First-principles data

Calculations on monoclinic ordered W₀.₅Mo₀.₅S₁.₇₅Se₀.₂₅ (space group Cm) (-0.5% uniaxial deformation along [001]) with PBE+D3(BJ) yield a cell volume per atom of 17.6 A^3/atom.

With r²SCAN, we obtain for cubic perovskite CdF₃Rb a cell volume per atom of 17.2 A^3/atom.

Calculations on K2TiCl4Br2 (space group Imm2) with GGA-PBEsol yield a cell volume per atom of 27.1 A^3/atom.

With rigid-ion Morse (force field), we obtain for rhombohedral GeLi₈O₆ (space group R3̄) a cell volume per atom of 8.3 A^3/atom. In experiments on GeLi8O6 (P63cm), the volume is 9.37 Å³/atom (diffraction).

Calculations on monoclinic ordered Hf₀.₂₅Zr₀.₇₅O₂ (space group C2/c) with MACE-MPA-0 (machine-learned potential) yield a cell volume per atom of 11.7 A^3/atom.

Calculations on rhombohedral AlBSb₂ (space group R3m) with r²SCAN yield a cell volume per atom of 23.8 A^3/atom.

Calculations on tetragonal KO₆ScZr₂ (space group P4/mmm) with GGA-PBEsol yield a cell volume per atom of 13.4 A^3/atom.

With GGA-PBEsol, we obtain for CaZrPd4As2 (space group R-3m) (at 2 GPa) a cell volume per atom of 17.0 A^3/atom.